First-principles data

r2SCAN+D4 predicts that Bi4TeSe2 (R-3m, No. 166) has a formation energy of -0.25 eV/atom.
r2SCAN predicts that IrHfGe (Pnma, No. 62) has a formation energy of -0.90 eV/atom.
r2SCAN+rVV10 gives Sn4GeTe4Se (R3m, No. 160) a formation energy of -0.25 eV/atom.
r2SCAN+rVV10 gives Zn3LiSe4 (I-42m, No. 121) a formation energy of -0.78 eV/atom.
r2SCAN predicts that Co2Sm3Ge4 (C2/m, No. 12) has a formation energy of -0.72 eV/atom.
r2SCAN0 predicts that InY3O6 (Ia-3, No. 206) has a formation energy of -3.38 eV/atom.
r2SCAN+D4 predicts that Sc2GeI2 (R-3m) has a formation energy of -1.26 eV/atom.
r2SCAN predicts that Cu3Se2S (Cmcm, No. 63) has a formation energy of -0.24 eV/atom.
r2SCAN predicts that Ni2TbSi2 (I4/mmm, No. 139) has a formation energy of -0.88 eV/atom.
r2SCAN0 predicts that Pt3Ba4O9 (P1, No. 1) has a formation energy of -1.96 eV/atom.
r2SCAN+rVV10 predicts that TeSe3O (P1, No. 1) has a formation energy of -0.23 eV/atom.
r2SCAN gives SrIrGa4 (Pmma) a formation energy of -0.53 eV/atom.
r2SCAN predicts that TiZr4SiSb2 (I4/mcm, No. 140) has a formation energy of -0.86 eV/atom.
r2SCAN gives Cu3Ca2Si5 (P-4m2, No. 115) a formation energy of -0.34 eV/atom.
r2SCAN predicts that CoFe6Si (R-3m, No. 166) has a formation energy of -0.16 eV/atom.
r2SCAN predicts that calcium pyrovanadate (P-1, No. 2) has a formation energy of -3.03 eV/atom. Experiment gives it a formation enthalpy of -3083 kJ/mol, or -2.905 eV/atom (298 K, Kubaschewski's thermochemical tables).
r2SCAN+D4 predicts that thulium oxide iodide (P4/nmm, No. 129) has a formation energy of -3.08 eV/atom.
PBEsol gives NiSc4Ge8 (Pmm2, No. 25) a formation energy of -0.65 eV/atom.
r2SCAN predicts that hexacelsian (barium aluminum silicate) (P-3, No. 147) has a formation energy of -3.27 eV/atom. When BaAl2Si2O8 (phase not stated) is measured, the formation enthalpy is -4222.1 kJ/mol (298 K).
HSE06 predicts that Cu2CdCl4 (P-42m) has a formation energy of -0.89 eV/atom.
r2SCAN predicts that MgNa2GeO4 (Pc, No. 7) has a formation energy of -2.21 eV/atom.
r2SCAN gives IrCu2Al7 (P4/mnc) a formation energy of -0.42 eV/atom.
r2SCAN gives SmAgIn2 (P4/mmm) a formation energy of -0.43 eV/atom.
r2SCAN gives LiGeSbTe3 (Cm, No. 8) (treated as non-magnetic) a formation energy of -0.34 eV/atom.